1. lead iron tantalate (space group I4mm, No. 107): HSE06 calculated band-gap energy 2.97 eV
2. Al$_7$ScN$_8$ (space group Cm, No. 8): r²SCAN bulk modulus B 199 GPa
3. Cu$_7$Ge (space group Pmn2$_1$, No. 31): r²SCAN ΔE$_f$ 0.00 eV per atom
4. Sc7ZrO4 (space group P1): r²SCAN minimum over directions of the r2SCAN phonon-limited resistivity ρ at room temperature 52.67 μΩ·cm, r2SCAN electrical resistivity anisotropy ratio (max/min) 2.23, electrical resistivity due to phonon scattering at 77 K, calculated with Ziman's formula and the r2SCAN functional 7.49 μΩ·cm, temperature coefficient of resistivity (TCR) due to electron-phonon scattering at room temperature, calculated with r2SCAN 0.405 % per K, r2SCAN Drude scattering time τ at room temperature 13.4 fs, ħω_p (r²SCAN) 2.16 eV
5. Rh$_3$HoB$_2$ (space group P6/mmm, No. 191): r²SCAN ρ$_{calc}$ 10.56 g/cm³, energy relative to competing phases -4 meV atom⁻¹, total density of states (TDOS) at E$_F$ 0.36 per eV per atom
6. Mn$_3$P (space group I4mm, No. 107): r²SCAN shear elastic modulus 40 GPa, Young modulus 105 GPa
7. MgCs$_2$GeTe$_4$ (space group C2/c, No. 15): r²SCAN+rVV10 shear elastic modulus 6 GPa, Young modulus 17 GPa
8. GaCs$_2$P (space group I-4, No. 82): r²SCAN atomic volume 40.5 Å3/atom
9. HfO2 (space group C2/m): PBE0 magnetic moment 0.00 μB/atom
10. Mg$_2$SrSi$_2$O$_7$ (space group Cmcm, No. 63): r²SCAN ΔE$_f$ -3.13 eV per atom
11. Hg$_3$Mg$_2$Er (space group P-3m1, No. 164): LDA shear elastic modulus 22 GPa, Young modulus 60 GPa
12. chalcopyrite AlInAs$_2$ (space group I-42d, No. 122): r²SCANh (remark: without LO-TO splitting) ω$_{max}$(Γ) 360 cm^-1
13. Zn2MnO3 (space group Cc): r²SCAN+U magnetic moment 0.00 μB/atom
14. selenium(IV) oxide (space group P2$_1$, No. 4): r²SCAN+rVV10 atomic volume 14.8 Å3/atom [observed: SeO2 (P42/mbc): volume 14.75 Å³/atom (286 K, diffraction)]
15. Mg$_4$Se$_3$S (space group R3m, No. 160), (11-20) surface: r²SCAN+rVV10 γ$_{surf}$ 0.89 J/m2
16. CaPbCu2SnTe4 (space group F222): r²SCAN+rVV10 ΔE$_f$ -0.57 eV per atom
17. Zn2SiSe4 (space group I-4): r²SCAN+rVV10 ρ$_{calc}$ 4.93 g/cm³, energy relative to competing phases 13 meV atom⁻¹, cohesive energy (E$_{coh}$) 3.39 eV per atom
18. yttrium dititanate (space group P-1, No. 2): r²SCAN atomic volume 12.0 Å3/atom [observed: Y2Ti2O7 (Fd-3m): volume 11.70 Å³/atom (293 K, diffraction)]
19. In$_2$HgSe$_2$ (space group P-6m2, No. 187): r²SCAN+rVV10 ρ$_{calc}$ 6.34 g/cm³, energy relative to competing phases 54 meV atom⁻¹, cohesive energy (E$_{coh}$) 2.74 eV per atom
20. Ta$_2$Ba$_2$O$_7$ (space group Cmcm, No. 63): TASK calculated smallest vertical gap minus fundamental gap at the TASK level 0.00 eV
21. TaW5O18(NO2) (space group Cmm2): r²SCAN+U ΔE$_f$ -2.05 eV per atom
22. Sc$_4$SiSe$_3$ (space group I4/mmm, No. 139): PBEsol bulk modulus B 88 GPa
23. IrMgCa$_2$O$_6$ (space group P2$_1$/c, No. 14): r²SCAN ΔE$_f$ -2.33 eV per atom
24. AlAgTeSe (space group I2$_1$2$_1$2$_1$, No. 24), (110) surface: r²SCAN+rVV10 γ$_{surf}$ 0.47 J/m2
25. YBi7Au8O24 (space group Pm): r²SCAN shear elastic modulus 38 GPa, Young modulus 100 GPa
26. VTi$_3$B$_4$CO (space group R3m, No. 160): phonons alone in r²SCAN, at 300 K electron mean free path λ at room temperature (r2SCAN) 6.3 nm
27. Be$_2$CuNi$_2$Sc (space group Cmmm, No. 65): r²SCAN ρ$_{calc}$ 5.74 g/cm³, energy relative to competing phases 35 meV atom⁻¹, cohesive energy (E$_{coh}$) 4.49 eV per atom, total density of states (TDOS) at E$_F$ 0.46 per eV per atom
28. V$_2$Nb$_2$C$_3$ (space group C2/m, No. 12), (001) surface: r²SCAN workfunction 3.77 eV
29. BSb$_3$N (space group P321, No. 150): r²SCAN, for the best-conducting or the mean polarisation (remark: above a zero of ε1 at 0.41 eV that is too damped to count) ħω_p of the lowest plasmon (most conductive polarisation or polarisation average) 12.04 eV
30. BiSnCs (space group Cmc2$_1$, No. 36), (010) surface: r²SCAN γ$_{surf}$ 0.21 J/m2
31. ZnGeTeO$_6$ (space group P4$_2$nm, No. 102), temperature: 300: HSE06 lattice thermal cond. κ$_{latt}$ ∥ c (T = 300 K, HSE06, Boltzmann eq.) 15.89 W m-1 K-1
32. ScZr4C4O (space group R3m): r²SCAN ρ(300 K) for 8 nm × 8 nm wire (r2SCAN, SOC-corrected where applicable) 50.1 μΩ·cm, Drude relaxation time at room temperature (r2SCAN, with any spin-orbit correction) 13.0 fs, phonon contribution to the resistivity at 77 K from Ziman's formula with the r2SCAN functional and any spin-orbit coupling (SOC) correction 2.31 μΩ·cm, unscreened free-carrier plasma energy (r2SCAN meta-GGA, any SOC correction included) 3.23 eV, phonon-limited temperature coefficient of resistivity α (300 K) 0.476 % per K, maximum-to-minimum directional resistivity ratio from r2SCAN with any spin-orbit coupling correction 4.26